DFT results

| compound | space group | case | functional | remark | result | observed |
|---|---|---|---|---|---|---|
| CuCoC4N4Se4 | #82 | - | PBEsol | - | D_calc 3.045 g/cm^3; average nearest-neighbor distance 1.489 Å; a-axis length 11.02 Å; c-axis lattice parameter 4.870 Å; ⟨d_NN⟩ (Cu site, 4-fold coordination) 2.408 Å | - |
| β-SnS | #63 | ε_biax = -2% in the (010) plane | optB88-vdW | doubtful: the gap is so narrow that the bands may be crossed or inverted | calculated energy band gap 0.1 eV | unstrained SnS (orthorhombic (GeS-type, Pnma)): band gap 1.09 eV (single crystal, 300 K, optical absorption) |
| GaSb2Se | #160 | - | r²SCAN | doubtful: it relaxed to a cell whose proportions differ from the given one's by over 8% | ΔH_f -0.2 eV atom⁻¹ | - |
| Al2SnGeO7 | #8 | - | PBEsol | - | ΔH_f -2.3 eV atom⁻¹ | - |